formula  symmetry  method  bulk modulus B0 [GPa]  lab value
FeCo2  P4/mmm  r²SCAN  200  -
Hf7B6CN2  Cmmm  r²SCAN  242  -
CaCuN  P4_2/mmc  r²SCAN+rVV10  106  -
Ba3CeSe7  Imm2  r²SCAN+rVV10  42  -
Bi4InSe7  R-3m  r²SCAN+rVV10  33  -
Gd2AsO5  P4/n  r²SCAN  151  -
ErTaO4  C2/c  r²SCAN  173  -
epsilon-cobalt monosilicide  -  r²SCAN  247  bulk modulus 207 GPa
NaCu2Te2  P-3m1  LDA  45  -
Nb2CuSi2  C2/m  r²SCAN+rVV10  201  -
Bi2MgSnO6  P2_1/c  r²SCAN+rVV10  151  -
As8Te3  R-3m  r²SCAN  31  -
K3AuSi4  Pmmn  r²SCAN  24  -
NbMn3Ni12  P4/mmm  r²SCAN  192  -
Pm6CdIn5  Immm  r²SCAN  58  -
Li2Zn3F8  P4_332  r²SCAN  50  -
YCuIn  P-62m  r²SCAN+rVV10  86  -
KHo2CuSe4  Cmcm  r²SCAN  50  -
Th2Ta3Si4  P21/c  r²SCAN  157  -
SrCaFeTaO6  P21  r²SCAN  172  -
Ti6Si2B  P-62m  r²SCAN  158  -
ordered Hf0.5Zr0.5Mo2  F-43m  r²SCAN  201  -
Al3CrO6  R3  r²SCAN  251  -
AuGaTe2  Ibam  r²SCAN+rVV10  26  -
Li2Sr2Mg15  R-3m  r²SCAN  31  -
brezinaite (Cr3S4)  C2/m  r²SCAN  76  -
Ti4CN2  Cmcm  r²SCAN  250  -
Ba3CaGa3  P63/mmc  r²SCAN  22  -
CaPdP2O7  Imma  r²SCAN  80  -
Nb2SiTe4  P-1  r²SCAN+rVV10  41  -
BaPt4As6  C2/c  r²SCAN  124  -
cobalt arsenic sulfide  Pmn2_1  r²SCAN  141  -